Simulation summary

GaS in C2/m, neutral S vacancy defect (site 3 of 3), 36-atom supercell by r2SCAN+D4 -> computed largest gap near E_F 1.623 eV, computed electronic gap between occupied and empty levels 1.623 eV [experimental value: undoped GaS (β): band gap 2.5 eV (indirect)]
ordered AlP0.6Sb0.4 in Imm2 by DFT-PBEsol (remark: doubtful: it relaxed to a cell whose proportions differ from the given one's by over 8%) -> computed largest gap near E_F 0.646 eV, computed electronic gap between occupied and empty levels 0.646 eV
SiBi4Se7 in P-3m1 by DFT (LDA) -> computed largest gap near E_F 0.262 eV, computed electronic gap between occupied and empty levels 0.262 eV
ZrTiSi2Se2 in P4mm, neutral Ti vacancy, 48-atom cell by CAM-B3LYP (remark: doubtful) -> computed largest gap near E_F 1.273 eV, computed electronic gap between occupied and empty levels 1.273 eV
ordered In0.25Ga0.375Al0.375Sb in P1, neutral In-on-Al antisite (site 2 of 3), 32-atom supercell by DFT-HSE06 -> computed largest gap near E_F 0.725 eV, computed electronic gap between occupied and empty levels 0.725 eV
ordered ZnS0.625Se0.375 in R3m, neutral Se vacancy defect (site 2 of 3), 48-atom supercell by DFT-HSE06 (remark: doubtful: the step to a band edge, which was taken from another method's bands, may not hold here) -> computed largest gap near E_F 2.560 eV, computed electronic gap between occupied and empty levels 2.560 eV
Mg2C3 in Pnnm, Re on the Mg site, doped with 12.5% rhenium by HISS -> computed largest gap near E_F 0.915 eV, computed electronic gap between occupied and empty levels 0.915 eV, net spin magnetisation per cell 1 Bohr magnetons, maximum local spin moment 0.460 Bohr magnetons
Ga4Al4N7P in Pm, neutral Al-on-Ga antisite (site 4 of 4), 32-atom supercell by PBEsol0 -> computed largest gap near E_F 1.446 eV, computed electronic gap between occupied and empty levels 1.446 eV
Ca2AsI in P3m1, Sn on the As site, doped with 11.1% tin by PBE0 (remark: doubtful) -> computed largest gap near E_F 1.591 eV
BaZnOS in P3m1, N on the O site, 1-in-9 replacement by HSE03 (remark: doubtful) -> computed largest gap near E_F 1.521 eV, computed electronic gap between occupied and empty levels 1.521 eV [experimental value: undoped BaZnOS (orthorhombic): band gap 3.9 eV]
Cs2AgF5 in P4/mmm, Ba substituting for Cs, 25% Ba by DFT-HSE06 (remark: doubtful: the moment doesn't fit the electron count, so bands are partly filled on this k-mesh) -> computed largest gap near E_F 3.448 eV, computed electronic gap between occupied and empty levels 0.000 eV, net spin magnetisation per cell 2 Bohr magnetons, maximum local spin moment 0.538 Bohr magnetons
SnTiO3 in P-1 by DD-RSH-CAM -> computed largest gap near E_F 4.306 eV, computed electronic gap between occupied and empty levels 4.306 eV [experimental value: SnTiO3 (R-3): band gap 1.82 eV (powder, diffuse reflectance)]
NbSe2ICl in P-1, S on the Cl site, 1-in-6 replacement by HSE06+D3(BJ) -> computed largest gap near E_F 1.148 eV, computed electronic gap between occupied and empty levels 1.148 eV, net spin magnetisation per cell 1 Bohr magnetons, maximum local spin moment 0.584 Bohr magnetons
Rb2NaTlF6 in Fm-3m, Sn on the Tl site, 1-in-4 replacement by DFT-HSE06 -> computed largest gap near E_F 5.220 eV, computed electronic gap between occupied and empty levels 0.000 eV
ordered Mg0.5Zn0.5O in P-4m2 by HISS -> computed largest gap near E_F 4.389 eV, computed electronic gap between occupied and empty levels 4.389 eV [experimental value: Mg0.5Zn0.5O (alloy, P63mc): band gap 4.5 eV (film)]
ZrS2, two-dimensional (2D) nanosheet by HISS -> computed largest gap near E_F 2.502 eV, computed electronic gap between occupied and empty levels 2.502 eV
fluorite CaF2, Ta on the Ca site, 1-in-8 replacement by r2SCAN+rVV10 -> computed largest gap near E_F 6.700 eV, computed electronic gap between occupied and empty levels 0.000 eV [experimental value: undoped CaF2 (fluorite, Fm-3m): band gap 12.0 eV]
delta′-SrSiO3 in P21/c, In on the Si site (site 1 of 2), 1-in-8 replacement by DFT-HSE06 -> computed largest gap near E_F 3.519 eV, computed electronic gap between occupied and empty levels 1.956 eV, net spin magnetisation per cell 1 Bohr magnetons, maximum local spin moment 0.850 Bohr magnetons
Pb2CdSSe2 in Imm2, neutral Se-on-S antisite, 30-atom cell by DD-r2SCANH -> computed largest gap near E_F 0.972 eV, computed electronic gap between occupied and empty levels 0.972 eV
ordered MgBr0.5I1.5 in Pm by r2SCAN+D4 -> computed largest gap near E_F 4.176 eV, computed electronic gap between occupied and empty levels 4.176 eV
wurtzite BP, Br on the P site, doped with 12.5% bromine by HSE12 (remark: doubtful: the cells may differ in a second way, such as a distortion that only some of them made, so their differences needn't come from the stated change) -> computed largest gap near E_F 2.724 eV, computed electronic gap between occupied and empty levels 2.724 eV [experimental value: undoped BP (adamantine, F-43m): band gap 2.0 eV (300 K)]
Pb3Ti2SnO9 in Pmm2, S on the O site (site 6 of 6), 1-in-18 replacement by GW (G0W0@r2SCAN) -> computed largest gap near E_F 3.146 eV, computed electronic gap between occupied and empty levels 3.146 eV
BaSrTe2 in R3m, neutral Sr vacancy, 28-atom cell by DFT-PBEsol -> computed largest gap near E_F 1.717 eV, computed electronic gap between occupied and empty levels 0.000 eV
orthorhombic SiSe2, Ru on the Si site, 1-in-12 replacement by optPBE-vdW (remark: doubtful) -> computed largest gap near E_F 0.509 eV [experimental value: undoped SiSe2 (phase not stated): band gap 2.4 eV]
LaYCu2O2Te2 in P4mm by DFT-HSE06 -> computed largest gap near E_F 2.033 eV, computed electronic gap between occupied and empty levels 2.033 eV
BaSc2O4 in Cmcm by DFT-HSE06 -> computed largest gap near E_F 4.174 eV, computed electronic gap between occupied and empty levels 4.174 eV
CsCaInBr6 in P312, Rb on the Cs site, 1-in-6 replacement by HISS+SOC -> computed largest gap near E_F 4.573 eV, computed electronic gap between occupied and empty levels 4.573 eV
NaLuRuH6 in F-43m, Sc on the Lu site, 1-in-4 replacement by DFT-PBEsol -> computed largest gap near E_F 2.496 eV, computed electronic gap between occupied and empty levels 2.496 eV
K3B6O10Cl in R3m, neutral O vacancy defect (site 1 of 3), 60-atom supercell by HSE06+SOC -> computed largest gap near E_F 4.975 eV, computed electronic gap between occupied and empty levels 4.975 eV
NaAlSe2 in C2/m, neutral Se vacancy (3-fold site), 32-atom cell by DD-PBE0 -> computed largest gap near E_F 3.785 eV, computed electronic gap between occupied and empty levels 3.785 eV
tetragonal WO3 in P4/ncc by DFT-HSE06 -> computed largest gap near E_F 2.088 eV, computed electronic gap between occupied and empty levels 2.088 eV [experimental value: WO3 (P21/c): band gap 2.8 eV (approximate)]
CaMg2PBi in P3m1, Be substituting for Mg (4-fold site), 1 in 18 by DFT-HSE06 -> computed largest gap near E_F 1.141 eV, computed electronic gap between occupied and empty levels 1.141 eV